Simulation summary

[r²SCAN0] BeK2Rb2AsP (No. 160), [11-20] axis strained uniaxially by -3%: computed band gap = 2.3 eV
[r²SCAN0] ordered Ge0.5Si0.5C (No. 115): computed band gap = 3.2 eV
[HSE06+D3] GaAlTe2 (P-6m2): computed band gap = 1.3 eV
[DD-r²SCANH] sodium thallium iodide (NaTlI2) (No. 160): computed band gap = 4.1 eV
[DFT (LDA)] Hg2Mg2Se3Te (No. 160), biaxial ε∥ = -1%, (11-20) plane (remark: doubtful: the gap is so narrow that the bands may be crossed or inverted): computed band gap = 0.1 eV
[HSE06+D3(BJ)] NiSe2 (nickel diselenide) (No. 164): computed band gap = 0.0 eV
[DFT-HSE06] Zn2Ba4Sb3P (No. 8), in the Ba4Zn2As3P lattice: computed band gap = 0.7 eV
[PBEsol+DMFT] HRhS2 (Pmn21), -2% biaxial strain in the (010) plane: computed band gap = 0.7 eV
[HSE12s] Pd-Au-Zn compound PdAuZn (No. 107), biaxial ε∥ = +2.25%, (001) plane: computed band gap = 0.0 eV
[HISS+SOC] Ga2Ag2STe3 (No. 5), under an applied pressure of 1.5 GPa: computed band gap = 1.8 eV
[r²SCAN+rVV10] Ga4In2NP4As (No. 1), biaxial ε∥ = -1%, (100) plane: computed band gap = 0.7 eV
[HSE12] lead tungsten oxide (Pb2WO5) (No. 15): computed band gap = 3.3 eV [measured: band gap 3.4 eV (powder, UV/Vis reflectance edge)]
[DFT-PBEsol] titanium indium oxide (Ti6In2O) (No. 225) (remark: doubtful: the gap is so narrow that the bands may be crossed or inverted): computed band gap = 0.1 eV
[DFT-HSE06] Si4C3Ge (P-43m), at 3 GPa: computed band gap = 0.0 eV
[HSEsol+SOC] Hf-Zr-Rh compound Hf2ZrRh (No. 123), [110] axis strained uniaxially by -0.8%: computed band gap = 0.0 eV
[GW (G0W0 from r²SCAN)] barium magnesium oxide (BaMgO2) (No. 129): computed band gap = 4.5 eV
[DFT-HSE06] zirconium palladium bismuth arsenide (Zr3Pd4Bi2As2) (No. 121): computed band gap = 0.6 eV
[DFT-HSE06] Sc2SiAl (No. 51): computed band gap = 0.0 eV
[TPSSh] Ga3InSbAs3 (No. 38): computed band gap = 0.5 eV
[HSE12] Pt-Cu-Al compound Pt2CuAl4 (No. 123): computed band gap = 0.0 eV
[TASK] ordered Hg0.25Zn0.75Te (No. 156): computed band gap = 1.4 eV
[DFT-HSE06] Ga4B2As3Sb3 (No. 156), biaxial ε∥ = +0.5%, (0001) plane: computed band gap = 0.0 eV
[DFT-HSE06] Ta-Al compound TaAl (No. 198), in the TaSn lattice: computed band gap = 0.0 eV [measured: unstrained TaAl (phase not stated): band gap 0 eV (metallic, no gap)]
[SCAN+rVV10] Li-Rh-Pd-Zn compound LiRhPdZn (No. 216): computed band gap = 0.0 eV
[WC] Ca2BaPAs (No. 99): computed band gap = 1.6 eV
[HSE12s] Pt-Rh-Li-Au compound Pt4Rh6LiAu (No. 139): computed band gap = 0.0 eV
[rMGGAC] Au2CaGeS2Se2 (No. 5): computed band gap = 1.6 eV
[DFT-HSE06] Zn2Sr2Sb2O (No. 194): computed band gap = 1.1 eV
[BEEF-vdW] Ag2CuIn (Pmmm): computed band gap = 0.0 eV
[DFT-HSE06] MnCuZn6 (P4/mmm): computed band gap = 0.0 eV
[DFT-PBEsol] CaPd2Sn (R-3m), +4.5% uniaxial strain along [1-100], other dimensions held: computed band gap = 0.0 eV
[vdW-DF3-opt2] TaNbCo6 (Fm-3m): computed band gap = 0.0 eV